| Crystal | Symmetry | Case | Method | Remark | Result | measured |
|---|---|---|---|---|---|---|
| trigonal Se (elemental selenium) | P3$_1$21, #152 | (0001) plane strained biaxially by +3% | PET-OMat-S+D3(BJ) (machine-learned potential) | - | E$_{strain}$ 4.108 meV per atom; average in-plane normal stress (+ tensile, − compressive) 0.844 GPa | - |
| BiSb$_3$S$_6$ | - | nanosheet | DFT-PBE | doubtful | E$_{vac}$ − E$_{VBM}$ 6.02 eV | - |
| orthorhombic ZrNiSi$_2$ | Pmn2$_1$, #31 | (001) plane strained biaxially by -1% | DFT (LDA) | - | near-Fermi-level density of states (DOS, window half-width ≈ 0.2 eV) 0.296 states/eV per atom | - |
| ScF3 | R-3c | - | PET-OMat-S (machine-learned potential) | - | atomic volume 16.8 Å3/atom | ScF3 (Pm-3m): volume = 16.15 Å³/atom (300 K, diffraction) |
| tetragonal LiMg$_6$MnO$_8$ | P4/mmm, #123 | - | DFT (LDA) | - | near-Fermi-level density of states (DOS, window half-width ≈ 0.4 eV) 0.053 states/eV per atom; near-E$_F$ spin polarization 25.59 %; max. atomic spin moment m$_s$ 3.565 μB | - |
| tetragonal Sn$_2$TeS | P4/mmm, #123 | - | SevenNet-l3i5 (machine-learned potential) | - | second-order elastic constant C$_{44}$ 11.77 GPa; isotropic Poisson ratio (VRH) 0.307; longitudinal sound velocity v$_l$ (polycrystalline) 3.608 km s⁻¹; polycrystalline transverse sound velocity 1.903 km s⁻¹; Debye temperature from elastic constants 206.6 K | - |
| In4Ga4Se6TeS | Amm2 | - | DFT-PBE | - | lattice constant a 6.430 angstrom; unit cell dimension b 11.61 angstrom; c 11.63 angstrom; density 5.250 g/cm3; mean distance to the closest neighbouring atom 2.629 angstrom; shortest S–neighbor distance in the first coordination shell 2.333 angstrom | - |
| rhombohedral Li$_2$AuPtCd$_4$ | R3m, #160 | - | DFT (LDA) | - | near-Fermi-level density of states (DOS, window half-width ≈ 0.2 eV) 0.289 states/eV per atom | - |
| hcp Ru | P63/mmc | -1% biaxial strain in the (0001) plane | DFT-PBE | - | atomic volume 13.6 Å3/atom | unstrained Ru (P63/mmc): volume = 13.57 Å³/atom (diffraction) |
| orthorhombic Ho$_3$Ru$_6$Co$_2$B$_6$ | Fmmm, #69 | - | DFT-PBE | - | atomic volume 12.8 Å3/atom | - |
| HgGeO3 | R32, no. 155 | at a pressure of 3 GPa | DFT-PBEsol | doubtful | near-Fermi-level density of states (DOS, window half-width ≈ 0.2 eV) 0.034 states/eV per atom | - |
| rhombohedral Y$_3$Sc$_2$N$_5$ | R$\bar{3}$m, #166 | - | DFT-PBEsol | - | formation energy -2.18 eV/atom | - |
| orthorhombic Co$_3$PdB$_2$ | Fmm2, #42 | - | PET-OMat-S (machine-learned potential) | - | atomic volume 9.5 Å3/atom | - |
| monoclinic Mg$_3$CdHg$_4$O$_8$ | Pm, #6 | - | MACE-MPA-0 (machine-learned potential) | - | lowest zone-center optical phonon frequency (negative if imaginary) 20.09 cm-1 | - |
| rhombohedral PbSi$_4$C$_3$Ge$_2$ | R3m, #160 | under 6 GPa | r²SCAN+rVV10 | - | atomic volume 14.3 Å3/atom | - |
| InGa3TeSe3 | P3m1 | +0.75% biaxial strain in the (0001) plane | r²SCAN+rVV10 | - | E$_{strain}$ 0.978 meV per atom; average in-plane normal stress (+ tensile, − compressive) 0.759 GPa | - |